DFT results

Q: What does AM05 give for high-pressure hexagonal lithium carbonate?
A: The lowest optical phonon frequency at Γ (imaginary shown as negative) is 141.2 cm⁻¹.

Task: estimate the PET-OMat-S (machine-learned potential) result for Ir1 Pd3 Si4 in Pm.
Answer: bulk elastic modulus 159 GPa

Task: estimate the DFT-PBE result for cubic tin telluride.
Answer: V/N 33.2 Å3/atom
Experimentally, it has a volume of 31.45 Å³/atom (diffraction).

Task: estimate the DFT-PBEsol result for Ag1 Au2 Co1 Sn4 in P2/m (-0.5% uniaxial deformation along [010]).
Answer: net magnetization 0.05 μB per atom

Q: What does DFT-PBEsol give for Cd2SeTe in P-4m2 (-2.4% biaxial strain in the (001) plane)?
A: The calculated electronic band gap is 0.34 eV.

Q: What does PET-OMat-S (machine-learned potential) give for a sheet of MoS2 (remark: without LO-TO splitting)?
A: The highest Γ-point phonon frequency is 460 cm⁻¹.

Q: What does DFT-PBE give for S2 Sc1 Ta1 in P$\bar{3}$m1 (+4.5% (11$\bar{2}$0) biaxial strain, out-of-plane dimension fixed)?
A: The average nearest-neighbor distance is 2.624 Å, the shortest Ta–neighbor distance in the first coordination shell is 2.599 Å and the d$_{max}$ from Ta to its first coordination shell is 2.612 Å.

Task: estimate the PET-MAD-S 1.6+D3(BJ) (machine-learned potential) result for Ga4 S1 Se2 Te1 in R3m.
Answer: lowest optical phonon frequency at Γ (imaginary shown as negative) 20.22 cm⁻¹